DFT results

| Crystal | Space group | System | Functional | Remark | Result | experiment |
|---|---|---|---|---|---|---|
| Ru<sub>2</sub>YEr | Fm-3m | - | r2SCAN | - | ΔH<sub>f</sub> -0.35 eV atom⁻¹ | - |
| LiBeAs | P4/nmm | - | HSE06 | - | calculated band-gap energy 1.58 eV | - |
| Nb<sub>6</sub>HfMg<sub>2</sub>O<sub>11</sub> | P-3m1 | - | r2SCAN | - | ΔH<sub>f</sub> -2.67 eV atom⁻¹ | - |
| (0001) HfNI surface | R-3m | - | band alignment in G0W0 (on r2SCAN's bands) | - | IP (G0W0, most stable surface) 6.30 eV; electron affinity χ at the G_0W_0 level 3.95 eV | - |
| Ga<sub>5</sub>NiU | P4/mmm | H<sub>i</sub> | r2SCAN | - | single-atom hydrogen binding energy in the host -0.41 eV; partial atomic volume of a single added H atom 2.5 Å3; net cell magnetic moment change ΔM for one added H atom 0.00 μB | - |
| zinc blende AlP | F-43m | - | HSE06+D3 | - | total magnetic moment per atom 0.00 μB per atom | - |
| WScC<sub>2</sub> | R-3m | - | r2SCAN | - | ΔH<sub>f</sub> -0.48 eV atom⁻¹ | - |
| BaLi<sub>2</sub>I<sub>4</sub> | P4/nbm | compare: mixture | BEEF-vdW | - | E<sub>f</sub> (BEEF-vdW) -1.510 eV atom⁻¹; standard deviation σ<sub>BEEF</sub> of the formation energy E<sub>f</sub> 0.097 eV atom⁻¹; spread in the energy relative to the mixture of competing phases 45 meV atom⁻¹; fraction of the ensemble in which it is lower in energy than the mixture of competing phases 56 % | - |
| GaRhSr | P2<sub>1</sub>3 | - | r2SCAN+rVV10 | - | average volume per atom 23.9 Å³/atom | - |
| DyRe2SiC | Cmcm | interstitial H | r2SCAN | 4f moments left out | single-atom hydrogen binding energy in the host -0.63 eV; partial atomic volume of a single added H atom 2.2 Å3; net cell magnetic moment change ΔM for one added H atom 0.00 μB | - |
| surface of Si–CH<sub>2</sub>–Si dimers terminated by Cl (left) and NH<sub>2</sub> (right), strained by −1 percent | - | - | PBE | - | destabilisation due to strain and steric congestion 0.79 eV per dimer; IP 4.53 eV | - |
| (10-10) Au<sub>9</sub>Mg surface | P-3m1 | - | r2SCAN | - | E<sub>surf</sub> 0.92 J/m2 | - |
| ThAl<sub>2</sub>CaO<sub>6</sub> | Pmc2<sub>1</sub> | - | r2SCAN | - | calculated band-gap energy 5.09 eV | - |
| BiMn2O6 | P-31m | - | r2SCAN | - | total magnetic moment per atom 0.58 μB per atom | - |
| half-Heusler HfNiSn | F-43m | - | r2SCAN | - | average volume per atom 18.7 Å³/atom | volume 18.76 Å³/atom (diffraction) |
| (001) YOBr surface | P4/nmm | - | r2SCAN+rVV10 | - | semilocal ionisation potential IP = E<sub>vac</sub> − E<sub>V</sub> 7.26 eV; semilocal EA 2.39 eV | - |
| Ni<sub>2</sub>SrRaSi<sub>2</sub> | Pcca | - | r2SCAN | - | ΔH<sub>f</sub> -0.48 eV atom⁻¹ | - |
| Dy<sub>5</sub>Na<sub>3</sub>Cl<sub>18</sub> | P3 | - | r2SCAN+rVV10 | - | average volume per atom 22.2 Å³/atom | - |
| Ga<sub>2</sub>Sr<sub>3</sub>O<sub>5</sub>Se | P4/mmm | - | r2SCAN | - | total magnetic moment per atom 0.00 μB per atom | - |
| NiCu3Al7 | Cm | - | r2SCAN | - | ΔH<sub>f</sub> -0.30 eV atom⁻¹ | - |
| ScGeO<sub>2</sub>N | C2/m | - | HSE06 | - | calculated band-gap energy 4.67 eV | - |
| CaTl<sub>2</sub>O<sub>4</sub> | Cmcm | - | r2SCAN | - | total magnetic moment per atom 0.00 μB per atom | - |
| As center in Al<sub>6</sub>Ga<sub>30</sub>N<sub>36</sub> | - | - | VASP (PBE) | - | defect level (VBM = 0) 0.1999 eV; activation energy for hole capture 0.000351 eV; log10 of the capture coefficient for holes -6.33 cm³/s; photoluminescence (PL) transition energy 3.23 eV | - |
| (110) CuPdY<sub>2</sub> surface | Fm-3m | - | PBE | - | work function Φ 3.21 eV | - |